As measured, Mg3CdTe4 (alloy, F-43m) has a band gap of 2.8 eV (film). Within DD-r2SCANH, Mg3CdTe4 (magnesium cadmium telluride) (P-43m, No. 215) (-1.5% uniaxial strain along [111], other dimensions held) is found to have a computed band gap Eg of 3.18 eV.

RuAsSe (P2_1/c, No. 14) was studied in r2SCAN+D3(BJ)-ATM, where its computed band gap Eg equals 0.72 eV.

Within DFT-HSE06, LiSrP (lithium strontium phosphide) (P-6m2, No. 187) is found to have a computed band gap Eg of 1.44 eV.

Within r2SCANh, ZnFeP2O7 (P1, No. 1) is found to have a computed band gap Eg of 2.98 eV.

Cs2SbOF5 (I4mm, No. 107) (on the lattice of Cs2BiOF5) was studied in DFT-PBEsol, where its computed band gap Eg equals 3.19 eV.

As measured, unstrained CuAlSe2 (chalcopyrite, I-42d) has a band gap of 2.71 eV. Within r2SCANh, CuAlSe2 (copper aluminum selenide) (P4_2/m, No. 84) (+0.75% biaxial strain in the (001) plane) is found to have a computed band gap Eg of 3.55 eV.

ZrNb intermetallic (Pm-3m, No. 221) was studied in DFT-r2SCAN, where its computed band gap Eg equals 0.00 eV.

Within ωB97X, Al4NP3 (P-4m2, No. 115) is found to have a computed band gap Eg of 6.51 eV.

Within HSE12s, Sc3Ir3Co3Al2In (Imm2) is found to have a computed band gap Eg of 0.00 eV.

B19 VPt (+1.5% uniaxial strain along [001]) was studied in PBEsol+DMFT, where its computed band gap Eg equals 0.00 eV.

Ba2AuO2Br (R-3m, No. 166) was studied in DFT-HSE06, where its computed band gap Eg equals 3.55 eV.

Within mBEEF, ScAgGa intermetallic (P-6m2, No. 187) (-0.75% uniaxial strain along [1-100]) is found to have a computed band gap Eg of 0.00 eV.

In experiments on AuZn3 (primitive cubic, Pm-3n), the band gap is 0 eV (a metal, no gap). Within r2SCAN+rVV10, AuZn3 intermetallic (Pm-3m, No. 221) is found to have a computed band gap Eg of 0.00 eV.

Rb2LiAsF6 (Fm-3m) was studied in evGW0@r2SCAN, where its computed band gap Eg equals 7.74 eV.

NaGaSe2 (sodium gallium selenide) (P-3m1, No. 164) (on the lattice of NaAlSe2) was studied in DSH, where its computed band gap Eg equals 1.95 eV.

Measurements on unstrained AlN (2H, P63mc) find a band gap of 6.2 eV (direct). Within GW (G0W0@LDA), AlN (aluminum nitride) (Fm-3m, No. 225) (-3% biaxial strain in the (110) plane) is found to have a computed band gap Eg of 5.69 eV.

NaLi2MoF6 (R-3) was studied in DFT-PBEsol, where its computed band gap Eg equals 1.93 eV.

CoPtSi (cobalt platinum silicide) (F-43m, No. 216) (on the lattice of IrPtSi) was studied in DFT-HSE06, where its computed band gap Eg equals 0.00 eV.

Within DFT-HSE06, SnGe2Si2 (R3m, No. 160) is found to have a computed band gap Eg of 0.50 eV.

Within LAK, Hf4PbGeAs6 (I-42m, No. 121) is found to have a computed band gap Eg of 0.00 eV.

W3VSe4Te4 (Pmm2, No. 25) was studied in rev-vdW-DF2, where its computed band gap Eg equals 0.00 eV.

Sr4Sc4In3Ga intermetallic (I4mm, No. 107) (+2% uniaxial strain along [110], other dimensions held) was studied in DFT (LDA), where its computed band gap Eg equals 0.00 eV.

PbHgS2 (lead mercury sulfide) (Pmc2_1, No. 26) (on the lattice of CdHgS2) was studied in GW (G0W0@PBEsol), where its computed band gap Eg equals 1.42 eV.

InSbS4 (P2/m) (-1% uniaxial strain along [010]) was studied in r2SCAN+rVV10, where its computed band gap Eg equals 0.59 eV.

Experiment gives ZnAs2 (monoclinic, P21/c) a band gap of 1.05 eV (exciton optical spectroscopy). Within DFT-HSE06, ZnAs2 (zinc arsenide) (I4_122, No. 98) is found to have a computed band gap Eg of 1.11 eV.

Ta2NbSi (tantalum niobium silicide) (Ama2, No. 40) (+1% biaxial strain in the (010) plane, other dimensions held) was studied in DFT-PBEsol, where its computed band gap Eg equals 0.00 eV.

YZrZn4 intermetallic (F-43m, No. 216) was studied in DFT-HSE06, where its computed band gap Eg equals 0.00 eV.

Within DFT-HSE06, ZrNi2Si2 (zirconium nickel silicide) (I4/mmm, No. 139) (+0.75% uniaxial strain along [001]) is found to have a computed band gap Eg of 0.00 eV.

Experiment gives unstrained Mg3N2 (anti-bixbyite, Ia-3) a band gap of 2.8 eV. Mg3N2 (P63/mmc) (+3% biaxial strain in the (0001) plane, other dimensions held) was studied in DFT-r2SCAN, where its computed band gap Eg equals 1.72 eV.

Within r2SCANh, Ag2POF5 (Imm2, No. 44) is found to have a computed band gap Eg of 3.40 eV.

When unstrained GeS2 (amorphous, glass) is measured, the optical gap is 3.2 eV (approximate). Within DFT-HSE06, GeS2 (I-42d) (+2.4% biaxial strain in the (110) plane) is found to have a computed band gap Eg of 3.80 eV.

Within DFT-r2SCAN, BaAu2P2 (barium gold phosphide) (I4/mmm, No. 139) is found to have a computed band gap Eg of 0.00 eV.